Calculations on the SrAgTeF (100) surface (space group No. 129) (d_slab = 6.4 Å) with HISS yield a theoretical bandgap energy of 1.4 eV.
With HSE, we obtain for a (010) film of GaAl2N3 (about 14 Å thick ({110} on the underlying cubic axes), with Sc for the outermost Al) a theoretical bandgap energy of 3.2 eV.
With r²SCAN, we obtain for the AgAl (100) surface (space group No. 12) (d_slab = 4.1 Å) a theoretical bandgap energy of 0.0 eV.
With HISS, we obtain for the (100) surface of EuGa4 (space group I4/mmm) (8.6 Å film) a theoretical bandgap energy of 0.0 eV.
Calculations on the (001) surface of Au3In2Bi2 (space group C2/m) (17.2 Å film) with r²SCAN yield a theoretical bandgap energy of 0.0 eV.
With HSE, we obtain for a slab cut parallel to the (110) plane of VNi5 (t_film ≈ 9 Å, surface ∥ parent {311}_cubic) a theoretical bandgap energy of 0.0 eV.
Calculations on Nb4TeS7 (space group P3m1) with LDA yield a theoretical bandgap energy of 0.0 eV.
Experiment gives Sr2TiO4 (I4/mmm) a band gap of 3.33 eV (Ruddlesden-Popper n=1 layered perovskite, tetragonal, powder, UV-Vis diffuse reflectance). With HSE, we obtain for K2NiF4-type Sr2TiO4 a theoretical bandgap energy of 3.6 eV.